DFT results

With DFT (r2SCAN), we obtain for Nb10Ge7 (P-31m) an elongation of the equilibrium shape of 1, a flatness of the equilibrium shape of 1.1, a share of the equilibrium shape on its main form of face of 17.5 %, a mean surface energy of the equilibrium shape of 1.93 J/m², a formation energy of a 5 nm particle of -0.271 eV per atom and a sphericity of the equilibrium shape of 0.98.
Calculations on La6FeSn2 (P-62m) with DFT (r2SCAN) yield a largest atomic moment of 2.87 μB, a magnetisation of 0.00 T, a size of the spin polarisation at Fermi level of 0.00 % and a lead of parallel spins over the best other order of -248 meV per magnetic atom.
With derived from HSE06, and from the study of self-trapping (r2SCAN, with the carrier's self-interaction removed), with any spin-orbit correction, we obtain for ilmenite-type lithium metaarsenate (R-3) a theoretical band gap, with any spin-orbit shift, less the depth of the self-trapped hole's level of 3.67 eV.
With DFT (r2SCAN), we obtain for chalcopyrite copper aluminum diselenide (I-42d) a share of the equilibrium shape on {001} of 0.0 %.
With DFT (r2SCAN), we obtain for Ta2FeAl3 (P6_3/mmc) an elongation of the equilibrium shape of 1.16, a flatness of the equilibrium shape of 1, a share of the equilibrium shape on its main form of face of 28 %, a mean surface energy of the equilibrium shape of 2.331 J/m², a formation energy of a 5 nm particle of -0.104 eV per atom and a sphericity of the equilibrium shape of 0.97.
With DFT (r2SCAN), we obtain for Tm4Co2Cd3 (P2/m) a bulk modulus of 66 GPa.
With r2SCAN+rVV10, we obtain for VS2 (P63/mmc) (remark: the magnetic order is undecided) a net moment of 0.31 μB/atom.
As measured, SrIn2P2 (P63/mmc) has a volume of 25.86 Å³/atom (90 K, diffraction). Calculations on SrIn2P2 (P6_3/mmc) with hybrid DFT (HSE06) yield a volume of 26.3 Å³/atom.
With DFT (r2SCAN), we obtain for LaPdCu (P-6m2) a net moment of 0.00 μB/atom.
Calculations on kesterite Ag2ZnSnTe4 with DFT (r2SCAN) yield a net moment of 0.00 μB/atom.
Calculations on Ti4MnRu3 (P4/mmm) with DFT (r2SCAN) yield a volume of 14.4 Å³/atom.
Calculations on Mo2Co21B6 (Fm-3m) with DFT (r2SCAN) yield a theoretical band gap of 0.00 eV.